Ca3VN3 (Cmcm): calculated and measured properties

### Volume
| source | value | notes |
|---|---|---|
| DFT (r2SCAN) | 15.82 Å³/atom | calculated |
| PET-OMat-S (machine-learned potential) | 16.08 Å³/atom | calculated |
| r²SCAN+D3(BJ) | 15.58 Å³/atom | calculated |
| WC | 15.53 Å³/atom | calculated |
| hybrid DFT (HSE06) | 15.78 Å³/atom | calculated |
| r²SCAN+rVV10 | 15.68 Å³/atom | calculated |
| MACE-MPA-0 (machine-learned potential) | 16.03 Å³/atom | calculated |
| PET-OMAD-S (machine-learned potential) | 15.49 Å³/atom | calculated |
| optB88-vdW | 15.89 Å³/atom | calculated |
| DFT-PBEsol | 15.49 Å³/atom | calculated |
| r²SCANh | 15.76 Å³/atom | calculated |
| DFT-PBE | 16.07 Å³/atom | calculated |
| experiment | 16.02 Å³/atom | diffraction |
| experiment | 16.04 Å³/atom | diffraction |